DFT results

## cubic MnNi2In (space group No. 225), neutral Mn vacancy (V_Mn), 32-atom simulation cell
PBE results
DOS near EF (about ±0.4 eV): 0.706 states/eV per atom
DOS spin polarization near EF: -28.49 %
total spin moment per cell: 30.54 μB
maximum local spin moment: 3.599 μB

## trigonal ZrTiVN3 (space group No. 156), Cl substitutional on N (Cl_N) (next to 3 Ti and 3 V), 16.7% Cl-doped
PBEsol results
a-axis length: 3.062 Å
length of lattice vector c: 8.069 Å
⟨dNN⟩ (dopant site, 6-fold coordination): 2.677 Å
lattice volume change on a per-atom basis: 10.99 %

## tetragonal BaMnGe (space group No. 129)
SevenNet-l3i5 (machine-learned potential) results
remark: doubtful: it relaxed to a cell whose proportions differ from the given one's by over 8%
E_form: -0.4 eV/atom

## orthorhombic W2GeSi3 (space group No. 38), (010) slab, 9.2-Å-thick slab
PBE results
work function φ: 4.4 eV

## 9R Li (space group R-3m)
WC results
DOS near EF (about ±0.4 eV): 0.468 states/eV per atom

## hexagonal TaWN2 (space group No. 187), (11-20) slab, 4.3-Å-thick slab
PBEsol results
work function φ: 4.1 eV

## orthorhombic InB2Sb3 (space group No. 44)
PET-OMAD-S (machine-learned potential) results
volume: 22 A^3/atom

## Sn2CGe (space group R3m), (11-20) surface, 7.8 Å film
PBE+D3(BJ) results
electron affinity (EA): 4.0 eV

## orthorhombic TiCoNi2Al2 (space group No. 38)
LDA results
remark: doubtful: it includes the strain energy of another functional's geometry
E_form: -0.6 eV/atom

## orthorhombic Mg12Co5Ni (space group No. 21)
PBEsol results
E_form: 0.0 eV/atom

## stishovite (SiO2), (100) slab, 12.7-Å-thick slab
PBE results
computed electronic band gap: 4.6 eV
experiment: bulk SiO2 (P42/mnm): optical gap 8.75 eV (single crystal, 290 K, optical absorption threshold)

## monoclinic In5P4Sb (space group No. 8), neutral Sb on the In site (Sb_In) (site 5 of 5), 30 atoms per supercell, pure elements as reference
PBE results
defect formation energy: 1.8 eV

## orthorhombic Mg3Cd2Zn3Se8 (space group No. 35), neutral Mg on the Cd site (Mg_Cd) (site 1 of 2), 32-atom simulation cell
HSE06@PBE results
computed widest band gap in the vicinity of the Fermi level: 2.558 eV
computed E_gap (HOMO-LUMO): 2.558 eV

## rhombohedral InAlO3 (space group No. 155), Sn substitutional on In (Sn_In), 25% Sn-doped
r2SCAN results
a-axis length: 5.220 Å
length of lattice vector c: 13.64 Å
⟨dNN⟩ (dopant site, 6-fold coordination): 2.221 Å
lattice volume change on a per-atom basis: 1.583 %

## monoclinic HfTi5N6 (space group No. 10), W substitutional on Ti (W_Ti) (site 3 of 3), 20% W-doped
LAK results
DOS near EF (about ±0.4 eV): 0.382 states/eV per atom

## SrCu2O2 (space group I41/amd)
PBE results
a-axis length: 5.544 Å
length of lattice vector c: 9.887 Å
experiment: a = 5.469, c = 9.826 Å (powder)